crystal & space group & case & method & remark & result & measured \\
\hline
Mo3Ta & No. 123 & - & DFT-LDA & doubtful: it includes the strain energy of another functional's geometry & heat of formation -0.11 eV/atom & - \\
CsBrCl2 & No. 166 & - & r2SCAN meta-GGA & - & volume per atom 33.5 Å³/atom & - \\
AlTlPAs & No. 25 & - & r2SCAN meta-GGA & - & a-axis length 4.119 Å; unit-cell parameter b 4.137 Å; lattice parameter c 11.74 Å; density 5.598 g/cm³; mean distance to the closest neighbouring atom 2.498 Å; average nearest-neighbor distance around As (CN = 4) 2.524 Å & - \\
NbAsP & No. 13 & 2/2 superlattice & LAK & doubtful: it includes the strain energy of another functional's geometry & heat of formation -0.57 eV/atom & - \\
Ga2Mn2Se5 & - & atomically thin sheet, 2L, parallel, top-layer Se over bottom-layer Ga & DFT-LDA & doubtful & spin polarization near the Fermi level -4.95 % & - \\
TiSe & No. 187 & - & PET-OMat-S (machine-learned potential) & - & volume per atom 17.3 Å³/atom & TiSe (P63/mmc): volume = 17.06 Å³/atom (diffraction) \\
AuLaO3 & No. 40 & - & PBEsol0 & - & strong optical absorption onset E_onset at 10 μm⁻¹ 4.623 eV; R at 589 nm 14.09 %; optical constant n at 589 nm 2.202; absorption index k at 589 nm 0.000; optical constant n at 193 nm 2.388; absorption index k at 193 nm 0.745 & - \\
Ag2In2SeSTe2 & R3m & 2 + 2 superlattice & r2SCAN meta-GGA & - & volume per atom 30.4 Å³/atom & - \\